| crystal | space group | case | lab value | method | remark | result |
|---|---|---|---|---|---|---|
| Mn6SiC2F6 | P-31m | - | - | rev-vdW-DF2 | doubtful | atomic volume 11.4 Å³/atom |
| ErPSe4 | I41/amd | - | - | MACE-MPA-0 (machine-learned potential) | doubtful: it relaxed to a cell whose proportions differ from the given one's by over 8% | frequency of the lowest Γ-point optical mode (negative values denote imaginary frequencies) 14.08 cm⁻¹ |
| Cd4Co3Fe | P4/mmm | - | - | PBEsol+DMFT | - | largest lasting magnetic moment of any d shell in the paramagnetic regime 2.389 μB; largest instantaneous d-electron local moment 2.604 μB |
| 3R-InAgO2 | - | ε_biax = -1% in the (11-20) plane | unstrained InAgO2 (R-3m): volume = 14.63 Å³/atom (diffraction) | PET-OMAD-S+D3(BJ) (machine-learned potential) | - | atomic volume 14.2 Å³/atom |
| USc6O12 | R-3 | - | - | DFT (PBEsol) | - | volumetric mass density 5.218 g/cc; ⟨d_NN⟩ 2.062 Å; lattice constant a 9.391 Å; c-axis lattice parameter 8.747 Å; average of the 7 shortest interatomic distances from the Sc site 2.217 Å |
| CdMgSSe | R3m | uniaxially strained by +1.5% along [0001], zero transverse strain | - | DD-r2SCANH | - | theoretical E_g (direct) 2.809 eV |
| Bi2Te3 | P21/m | - | Bi2Te3 (R-3m): band gap = 0.14 eV (298 K, indirect) | DFT (PBEsol) | - | theoretical band gap E_g 0.74 eV |
| SiF4 | C2/c | - | - | rev-vdW-DF2 | - | theoretical band gap E_g 7.61 eV |
| VFeNi4 | Cmmm | - | - | r2SCAN meta-GGA | doubtful | formation enthalpy -0.09 eV/atom |
| TaMnNi5Rh | Pmmm | +0.8% uniaxial strain along [010] | - | MS1 | - | average DOS within approximately ±0.2 eV of the Fermi level 0.591 states/eV per atom; spin polarization P close to the Fermi level -37.36 %; largest local magnetic moment (spin contribution) 3.814 μB; elastic strain energy 0.676 meV atom⁻¹; σ (uniaxial, tension positive) 2.001 GPa |
| PbY3C | Pm-3m | ε_biax = +0.8% in the (110) plane | - | MS2 | - | average DOS within approximately ±0.2 eV of the Fermi level 0.479 states/eV per atom |
| orthorhombic tridymite (SiO2) | C2221 | - | - | r2SCAN meta-GGA | doubtful | directionally averaged hole effective mass (harmonic mean) 2.613 m0 |
| Al3Pt2 | P-3m1 | uniaxially strained by +2.4% along [0001], zero transverse strain | - | MEAM (force field) | - | frequency of the lowest Γ-point optical mode (negative values denote imaginary frequencies) 128.8 cm⁻¹ |
| Al4Ag2PtIr | P4mm | uniaxially strained by +1.5% along [100] | - | r2SCAN+SOC | - | atomic volume 15.2 Å³/atom |
| FeSi5 | I4/mcm | - | - | r2SCAN+rVV10 | - | theoretical band gap E_g 0.00 eV |
| GaNiKF6 | P312 | parallel spins | - | r2SCAN meta-GGA | - | magnetic moment per atom 0.22 μB/atom |
| FeMnGe | Pmmn | ε_biax = +1.6% in the (001) plane | - | r2SCAN meta-GGA | - | average DOS within approximately ±0.2 eV of the Fermi level 0.517 states/eV per atom; spin polarization P close to the Fermi level -35.92 %; largest local magnetic moment (spin contribution) 3.489 μB; orbital part of the moment on the most strongly magnetic element 0.017 μB; elastic strain energy 3.705 meV atom⁻¹; mean in-plane normal stress in the tension-positive convention 2.501 GPa |
| Al7Ta6 | R-3m | uniaxially strained by -2% along [11-20] | - | optPBE-vdW | - | atomic volume 16.2 Å³/atom |
| Pb5S2SeTe2 | I4mm | - | - | HSEsol | doubtful: the cells may differ in a second way, such as a distortion that only some of them made, so their differences needn't come from the stated change | theoretical band gap E_g 0.91 eV |
| CdIr2Ga2 | P4/mbm | - | - | HSE06 hybrid DFT | - | average DOS within approximately ±0.2 eV of the Fermi level 0.198 states/eV per atom |
| Ti2CdC | R-3m | same cell size and shape as MgTi2C | - | MS0 | - | average DOS within approximately ±0.2 eV of the Fermi level 0.476 states/eV per atom; mean carrier speed at the Fermi energy 3.671 10⁵ m/s |
| Sn4Y6CdMg | P4/mmm | - | - | MS-PBEl | - | theoretical band gap E_g 0.00 eV |
| Fe3Ge | Pm-3n | - | Fe3Ge (P63/mmc): volume = 12.21 Å³/atom (diffraction) | MACE-MPA-0 (machine-learned potential) | - | atomic volume 12.2 Å³/atom |
| Al3Ga2BAs6 | Cm | ε_biax = +1.2% in the (010) plane | - | LAK | - | directionally averaged hole effective mass (harmonic mean) 0.220 m0 |